Calculated properties

KCNTe in Pbcm
functional: PET-OMAD-S (machine-learned potential)
formation energy: -0.12 eV atom⁻¹

AgCuNiSn in F-43m, no. 216
functional: PET-OMat-S (machine-learned potential)
formation energy: 0.06 eV atom⁻¹

CrVO4-type VPO₄
functional: GGA-PBEsol
remark: not the ground state
formation energy: -2.31 eV atom⁻¹

Na₂PdAs₂ in Cmcm, no. 63
functional: PET-OMat-S (machine-learned potential)
formation energy: -0.42 eV atom⁻¹

PtCoNiSi₆ in I4mm, no. 107
functional: RPBE
remark: doubtful: it includes the strain energy of another functional's geometry
formation energy: -0.36 eV atom⁻¹

NaMgF3 in Pm-3m
functional: r²SCAN
formation energy: -3.46 eV atom⁻¹
lab value: NaMgF3 (Pnma): formation enthalpy -1702 kJ/mol (powder, 298 K, precipitation calorimetry)

Ge₂HfN₄ in Pm, no. 6
functional: PET-OMat-S (machine-learned potential)
formation energy: -0.51 eV atom⁻¹

Ni4InGaZn2 in Pmmm
functional: r²SCAN
remark: doubtful: it includes the strain energy of another functional's geometry
formation energy: -0.23 eV atom⁻¹

BeGeAs₂ in R3m, no. 160
functional: MACE-MPA-0 (machine-learned potential)
formation energy: -0.13 eV atom⁻¹

V₂Co₃Cu₃ in C2/m, no. 12
functional: r²SCAN
remark: doubtful: it includes the strain energy of another functional's geometry
formation energy: 0.09 eV atom⁻¹

Zn₅S₂SeTe₂ in C222₁, no. 20
functional: MACE-MPA-0 (machine-learned potential)
formation energy: -0.63 eV atom⁻¹

Ga2TeSe in R3m
functional: PBE+D3(BJ)
formation energy: -0.41 eV atom⁻¹